1. Sm2ZnAl (space group P4/mmm), on the lattice of Sm2ZnIn: PET-OMat-S (machine-learned potential) lowest optical phonon at the zone centre (negative if imaginary) 71.30 cm⁻¹
2. CuRuScZr (space group Imm2, no. 44): PET-OMat-S (machine-learned potential) volume 17.2 Å³ per atom
3. Pt2Y2Zn (space group Immm, no. 71): PBEsol phonon-limited resistivity at 300 K 25.3 μΩ cm
4. Hf3N6Nb2Zr (space group P-6m2, no. 187): LDA density of states within about 0.4 eV of the Fermi level 0.342 states/eV per atom
5. Ge5Ni2SiSr2 (space group Amm2, no. 38): r2SCAN density 6.086 g/cm³, mean distance to the nearest neighbour 2.526 Å, lattice constant a 6.148 Å, lattice constant b 6.151 Å, lattice constant c 9.870 Å, mean distance from Si to its 4 nearest neighbours 2.566 Å
6. Sr2Zn (space group I4/mmm, no. 139): HSE06 bulk modulus 17 GPa
7. MgGeSbAsO8 (space group Cm): vdW-DF-cx calculated band gap 0.98 eV
8. AlSb (space group P42/mnm, no. 136): r2SCAN (remark: doubtful: two programs disagree under PBEsol) mean lattice thermal conductivity at 300 K with a single isotope of each element 20.05 W/(m K)
9. O8Pb2Ti3 (space group C2/m, no. 12), +0.5% isotropic strain within the (010) plane: LDA calculated smallest direct gap 1.586 eV
10. LiZrIrSn (space group F-43m): AM05 electron effective mass 0.54 electron masses
11. AlAu2Cu2InTi2 (space group P-4m2, no. 115): r2SCAN formation energy -0.32 eV per atom
12. In3N2PY6 (space group C2/m, no. 12): r2SCAN volume 22.8 Å³ per atom
13. SSeZr (space group P21/m, no. 11), -1.5% isotropic strain within the (100) plane: HSE06+D3 calculated band gap 1.10 eV; vs lab value: unstrained SSeZr (alloy, P-3m1): band gap = 1.32 eV (optical absorption)
14. AgAu2Cu2 (space group C2/c, no. 15): BEEF-vdW formation energy 0.00 eV per atom
15. TaMo3S4Se4 (space group P3m1): HSE06+D3(BJ) density of states within about 0.4 eV of the Fermi level 0.153 states/eV per atom
16. Al3GaN2P2 (space group P3m1, no. 156), +4.5% isotropic strain within the (0001) plane: vdW-DF2 volume 17.6 Å³ per atom
17. Ca2O4Pd (space group Cmmm, no. 65): LDA formation energy -2.28 eV per atom
18. Pt3Ag (space group Cmmm): PBEsol volume 15.3 Å³ per atom; vs lab value: Pt3Ag (Pm-3m): volume = 14.83 Å³/atom (diffraction)
19. RbLiH2Cl4 (space group I422): r2SCAN formation energy -1.27 eV per atom
20. Hg3SeTe3Zn (space group R3m, no. 160): r2SCAN (remark: doubtful) mean lattice thermal conductivity at 300 K 0.386 W/(m K), mean lattice thermal conductivity at 300 K with a single isotope of each element 0.386 W/(m K)
21. Br6Cu2Mo (space group R-3, no. 148): rVV10+SOC density of states within about 0.2 eV of the Fermi level 0.531 states/eV per atom, largest spin moment on one atom 1.873 μB, largest orbital moment on one atom, in size 0.057 μB
22. Li3PO4 (space group I-42m): SevenNet-0 (machine-learned potential) formation energy -2.42 eV per atom; vs lab value: Li3PO4 (Pmn21): formation enthalpy = -2096 kJ/mol (powder, 298.15 K, evaluated thermochemical data)
23. CGaLaTi2 (space group P4/mmm, no. 123): PBEsol transverse speed of sound in a polycrystal 2.907 km/s, elastic Debye temperature 367.0 K
24. Al3AsGaP3 (space group Amm2, no. 38): PBEsol (remark: without LO-TO splitting) highest zone-center phonon 428 cm⁻¹
25. CoCrMn2Ta2 (space group C2/m, no. 12): SevenNet-0 (machine-learned potential) shear modulus (Hill average) 39.43 GPa, Young's modulus (Hill average) 110.7 GPa, highest zone-centre vibration of the computed cell 305.5 cm⁻¹, energy of mixing from Ta2CrMn3 and Ta2CrCo3 in the R-3m structure 16.15 meV/atom, Poisson's ratio (Hill average) 0.404, longitudinal speed of sound in a polycrystal 4.471 km/s
26. As3Ga2In4P3 (space group Pmm2, no. 25): PET-MAD-S 1.6 (machine-learned potential) (remark: without LO-TO splitting) highest zone-center phonon 342 cm⁻¹
27. HgTe5Zn4 (space group I-4m2, no. 119), +1.2% [100]/[001] shear strain: r2SCAN calculated band gap 1.13 eV
28. AsIn5P4 (space group I-4m2, no. 119): PET-OMAD-S (machine-learned potential) bulk modulus 63 GPa
29. tetragonal Fe2B (space group I4/mcm): RPA@PBEsol (remark: doubtful: it includes the strain energy of another functional's geometry) formation energy -0.26 eV per atom; vs lab value: formation enthalpy = -71.2 kJ/mol (tetragonal)
30. Ba3STe2 (space group P-3m1, no. 164): LDA electron effective mass 0.35 electron masses
31. TiCu (space group Pmma): PBEsol (remark: doubtful: it relaxed to a cell whose proportions differ from the given one's by over 8%) bulk modulus 141 GPa
32. AlCuIn4S8 (space group P-42m, no. 111), using the CuIn4AlSe8 cell parameters: PBEsol lowest optical phonon at the zone centre (negative if imaginary) 50.71 cm⁻¹